[transition-state theory on rev-vdW-DF2//r²SCAN+rVV10] clean (111) surface of copper, reaction Hf(NMe2)4 → Hf(NMe2)3* + NMe2* (Hf(NMe2)4 = tetrakis(dimethylamido)hafnium) at a full inhibitor layer of pyrrole (bound by pyrrole → C4H4N* + ½ H2; 4.0 per nm²), less one molecule per cell,, 1.48 nm² surface unit cell, gas-phase pressure of 10 Pa (remark: not checked against measurements; from a constrained structure, not a true saddle; the inhibitors move aside, over an unknown barrier; with estimated vibrations): log10 of the first-order rate constant for reaction of the adsorbed species, in s⁻¹, at 250 °C = 9.2
[r2SCAN] low-density amorphous InGaZnO4 (5.53 g/cm³), In atom (neighbours O at 2.08, 2.15, 2.25 and 2.30 Å; nearest metal Zn at 2.91 Å; 3.59 Å from the defect) with the most spin in its sphere at an O vacancy holding one H (charge 0; as H on metal; the missing O was bonded to 2 In and 1 Ga; nearest metals Ga at 1.7 Å, In at 2.6 Å, Ga at 2.9 Å, Zn at 3.2 Å and Ga at 3.5 Å) (remark: a learned potential made the glass; it may ionize in a larger cell; this form is never the stable one in HSE06): atomic s spin population ρs in the PAW sphere = 0.144 electrons, p spin population ρp inside the atom's PAW sphere = 0.046 electrons, d-projected spin population within the atomic PAW sphere = -0.002 electrons
[ωB97X-D3(BJ)] gaseous GaF3(NHMe2), name: (dimethylamine)trifluorogallium: Hirshfeld charge of the gallium atom = 0.59 e, per-atom F Hirshfeld charge = -0.33 e, Hirshfeld charge on the dimethylamine ligand = 0.39 e
[r²SCAN+rVV10] freestanding (001)-oriented ZrO2 thin film 6 cation layers thick, cut from the ferroelectric orthorhombic Pca2_1 phase, polarization along c, per 27 Å² cell: 4 H2O on each side, 1 H⁺ removed from the positive side and added to the negative side (remark: not checked against measurements): average bond distance in metal layer 1 counting from the positively polarised surface = 2.147 Å, average bond distance in metal layer 2 counting from the positively polarised surface = 2.150 Å, average bond distance in metal layer 3 counting from the positively polarised surface = 2.149 Å, average bond distance in metal layer 4 counting from the positively polarised surface = 2.149 Å, average bond distance in metal layer 5 counting from the positively polarised surface = 2.150 Å, average bond distance in metal layer 6 counting from the positively polarised surface = 2.146 Å
[B3LYP-D4/C-PCM with no outer waters] aqueous species Cd(OH)3(H2O)⁻, distorted tetrahedral, singlet: O–H bond length of the H with the most positive partial charge = 0.971 Å, vibrational zero-point energy = 152.2 kJ mol⁻¹, CN of Cd = 4
[r²SCAN+rVV10] porous organosilicate glass (SiCOH) with two methyl groups to three Si (modelled as Si27C18O45H54), reaction Si-O + H2 → Si-H + H-O of one molecule with one Si-O bond, at one 1.63 Å bond picked as typical, with the attacked Si bonded to 3 O and 1 C, and the leaving O to 2 Si at an angle of 133° to the bond, before the molecule comes (remark: the glass is a bond-switching model): net Bader charge of the silicon atom under attack = 3.15 e, q_Bader(leaving O) = -1.64 e
[r²SCAN+rVV10//rev-vdW-DF2] H2 coadsorbed with acac on Ir(111) (acac preadsorbed at 1.9 nm⁻²), 1.61 nm² cell, acac: acetylacetonate (remark: the same calculation in rev-vdW-DF2 missed its lab check on clean surfaces; an adsorbed state may be short-lived): Ead (negative = bound) = -0.10 eV
[r²SCAN on HSE06 geometries] monoclinic HfO2 [P21/c], Cu on Hf's site, charge -1, spin 1, about C1 symmetry, nucleus: O with 3 Hf at 2.13 to 2.22 Å and 1 Cu at 2.15 Å, 2.15 Å from the atom with the most spin (remark: the ground state is unsure): ¹⁷O quadrupolar coupling constant CQ = -2.13 MHz, N↑ − N↓ in the atom's Voronoi cell = 0.112 electrons
[RPBE] coherently strained Re on Pt(100) (remark: the same calculation in r2SCAN+rVV10 missed its lab check on wetting): ΔE per atom for adding monolayer 1 from unstrained bulk metal (< 0 for wetting) = 1.02 eV, energy per atom to add ML 2, referenced to strain-free bulk metal = -0.28 eV, energy per atom to add ML 3, referenced to strain-free bulk metal = 0.05 eV, change in surface free energy from the first ML at 0 K, with the metal chemical potential set to the bulk metal = 2.05 J m⁻², binding energy per atom of the first monolayer relative to free atoms (positive = bound) = 6.03 eV, E_buried − E_overlayer per film atom, for the first monolayer under the top substrate layer = -1.56 eV
[r²SCAN+rVV10] α-cristobalite SiO2(101) surface with a single-silanol density of 4.9 nm⁻², reaction O-Zr(NMe2)3* + NH3 → O-Zr(NH2)(NMe2)2* + HNMe2 (co-reactant's ligand exchange; following O-H* + Zr(NMe2)4 → O-Zr(NMe2)3* + HNMe2; the grafted Zr is bonded to one O and one OH of the surface), 1.63 nm² surface cell: d(H–N) at the TS (bond formed) = 1.30 Å, d(Zr–N) at the TS (bond formed) = 2.26 Å, d(N–H) at the TS (bond cleaved) = 1.36 Å, d(Zr–N) at the TS (bond cleaved) = 2.26 Å, lower bound on the imaginary mode frequency at the first-order saddle point = 1342 cm^-1
[PBEsol] polar orthorhombic Hf0.5Zr0.5O2 (space group 29) with cation-site Be at 3.12% and compensating O vacancies on 1.56% of the O sublattice, (001) thin film under 0% epitaxial strain, equal biaxial, one Zr16Hf15BeO63 SQS supercell, single-domain, Cartesian 1 along the longest lattice vector of the polar cell, 3 along +P with fluorite as the zero of polarization (remark: not checked against measurements): elastic stiffness constant C11 = 352 GPa, elastic stiffness constant C22 = 369 GPa, elastic stiffness constant C33 = 359 GPa, elastic stiffness constant C23 = 121 GPa, elastic stiffness constant C13 = 107 GPa, elastic stiffness constant C12 = 138 GPa
[ωB97M(2)//PBE0-D3(BJ)] gas-phase reaction YF3 → YF2 + F (remark: not checked against measurements): bond-breaking enthalpy at 298 K = 637.1 kJ mol⁻¹
[PBEsol] RuAl [Pm-3m], step along [001] on the (110) surface, unreconstructed, one layer high (remark: not checked against measurements; fitted to a few narrow terraces): inverse-square step repulsion constant A (A/w² contribution to the step energy per length at separation w) = 761 meV Å
[RPBE] a single Au adatom on Ru(0001), with a quarter layer of O in hcp hollows (2×2), unreacted with the surface (remark: the same calculation in r2SCAN+rVV10 missed its lab check): energy required to remove the adatom from the surface to vacuum as a free atom = 2.14 eV
[RPBE] B2 RuGa [Pm-3m]: lattice parameter a = 3.0482 Å; vs measured: a = 3.01 Å (diffraction)
[DD-RSH-CAM] In4AsP3 [P-43m, #215], P-site Sn, atomically ordered alloy (remark: unreliable, as a larger cell changes the relaxation energy greatly; this method missed its lab check on levels): relaxation energy for electron capture in charge state 0 = 0.21 eV, average phonon energy for electron capture in charge state 0 = 20 meV
[PBEsol on HSE06 geometries] β-Ga2O3 [C2/m], vacancy of Ga, charge 0, spin 1/2, on the Ga site with 4 O at a mean 1.84 Å, about C1 symmetry, nucleus: Ga with 6 O at 1.92 to 2.20 Å, 2.2 Å from the atom with the most spin (remark: this charge is never the stable one; the isotropic part lacks core polarization): isotropic hf interaction constant a of ⁶⁹Ga = -15.8 MHz, b(⁶⁹Ga) (axial hf term, A∥ = a + 2b) = 0.66 MHz
[rev-vdW-DF2] the reaction CC(O)CHCO* → OCCHCO* + C* on Co(0001) (remark: not checked against measurements): energy change of the surface reaction, each species adsorbed on its own = -0.10 eV
[HSE06 + Boltzmann transport with a constant mean free path] Sc3MgRu2 [P4/mmm], r2SCAN structure (remark: the same calculation in r2SCAN missed its lab check): nH(295 K) from the magnitude of the mean Hall coefficient = 1.94 ×10²² cm⁻³, Hall mobility per nm of mean free path at 295 K = 2.58 cm²/(V s)
[RPBE//r²SCAN+rVV10] (2×1) Si(100) with H on every dimer atom, one each, etch step (*Ge)2(*GeH)SiF + HF(g) + H2O(g) → (*Ge)2SiF2 + *GeH2 + H2O(g) (HF breaking the Si-Ge dimer bond, with H2O as the proton's relay; Ge in place of three of the site's Si neighbours), 1.18 nm² surface cell (remark: r2SCAN+rVV10 missed its lab check on barriers; a higher saddle may lie on the way; a lower path may exist; the saddle covers only a later part of the step): Ea from the adsorbed state = 1.26 eV, transition-state energy relative to the separated reactants = 0.98 eV
[RPBE ΔSCF on r²SCAN+rVV10 geometries] gaseous gallium triiodide (GaI3), I atom (bonded to Ga; one of 3 alike), isolated molecule (remark: its lab check passed, but lacked some of these elements): I 3d5/2 ionization potential (IP, relative to vacuum, aligned to one experimental line) = 626.42 eV, I 3d5/2 core-level shift with respect to H-bound I in gaseous HI = -1.14 eV
[rev-vdW-DF2] the reaction Al(hfac)I2* → AlI2* + hfac* on Al-terminated θ-CuAl2(001), hfac: hexafluoroacetylacetonate (remark: this method missed its lab check): transition-state level on the energy profile, with the gas-phase reactant as zero = -2.30 eV
[HSE06] sapphire (alumina), Al vacancy defect neighboring Al-site Si, charge +1, spin 3/2, about C3 symmetry, nucleus: Al with 6 O at 1.80 to 2.07 Å, 1.94 Å from the atom with the most spin, mean of 3 alike (remark: the ground state is unsure): ²⁷Al CQ = 2.56 MHz, asymmetry parameter of the electric-field-gradient (EFG) tensor = 0.58, N↑ − N↓ in the atom's Voronoi cell = -0.006 electrons, s contribution to the site's PAW-sphere spin magnetisation = -0.002 electrons, p contribution to the site's PAW-sphere spin magnetisation = -0.003 electrons, d-orbital spin population in the atom's PAW sphere = -0.001 electrons
[rev-vdW-DF2] decomposition of chemisorbed or physisorbed SiI3CH2CHCH2 to surface-bound SiI2CH2CHCH2 and I on Ni/Si-terminated NiSi(111): length of the breaking Si-I bond in the transition state = 2.77 Å, imaginary frequency of the transition state (magnitude, rigid slab) = 56 cm^-1, total net Bader charge of the adsorbed species in the TS geometry = -1.28 e, ZPE correction to the forward barrier = -0.03 eV
[HSE06] hafnium silicate [I4_1/amd, #141], O-site Cl (remark: the host's gap may be too narrow; this method missed its lab check): transition level (+/−) above Ev = 5.10 eV, transition level (+/−) below Ec = 2.11 eV
[ωB97M(2)//PBE0-D3(BJ)] gas-phase reaction PtBr → Pt + Br (remark: not checked against measurements; spin-orbit coupling is treated only roughly; a ground state's spin is unsure; the program warned about an electronic state): bond-breaking enthalpy at 298 K = 260.1 kJ mol⁻¹
[rev-vdW-DF2] reaction MoH2Cp2* → MoH2(cyclo[CCHCHCHCH])(Cp)* + H* on Mo(110) precovered with 11.4 NH per nm², surface cell area 1.75 nm² (remark: this method missed its lab check on clean surfaces' barriers; the layer rearranges into a higher form than its reference, and a lower one may exist; the barrier may be too low, as DFT didn't follow the whole path): transition-state level on the energy profile, with the gas-phase reactant as zero = 0.75 eV
[HSE06] wurtzite-type AlN with boron substituted on 4.17% and lanthanum on 4.17% of the cation sites, zero external stress, random alloy modelled by one Al44B2La2N48 SQS (remark: not checked against measurements): lattice parameter a = 3.118 Å, unit-cell parameter c = 4.994 Å
[harmonic transition-state theory on RPBE//rev-vdW-DF2] the reaction Al(C2H5)(acac)* → Al(acac)* + C2H5* on Al/Ir-terminated IrAl(110), acac: acetylacetonate: lg(k_fwd/s⁻¹) at 200 °C = 13.0, lg(k_fwd/s⁻¹) at 300 °C = 13.1, lg(k_fwd/s⁻¹) at 400 °C = 13.1, log10 of the reverse rate coefficient in s⁻¹ per surface site at 300 °C, for unit coverages of the reacting species = 3.7
[rev-vdW-DF2//r²SCAN+rVV10] fluorinated anatase TiO2(101) carrying 10.3 F/nm², reaction Ti* + 4 F* + CH4(g) → Ti vacancy + TiF3(CH3)(g) + HF(g) at a top Ti atom (originally bonded to 4 O and 2 F), 1.16 nm² surface cell (remark: r2SCAN+rVV10 missed its lab check on which materials etch): overall reaction energy, normalised to the number of atoms removed = 4.92 eV
[B2GP-PLYP-D3(BJ)//ωB97X-D3(BJ)] the gas-phase dissociative ionization e⁻ + ZnFCl → ZnF⁺ + Cl + 2 e⁻ (remark: not checked against measurements): thermochemical onset at 0 K = 13.73 eV
[HSE06 on r²SCAN geometries] amorphous In-Ga-O with In:Ga = 2:1, O atom (bonded to 3 In at 2.02 to 2.39 Å), quenched, defect-free, sample ID 1 (remark: such values missed their lab check; a learned potential made the glass): ¹⁷O C_Q = 5.81 MHz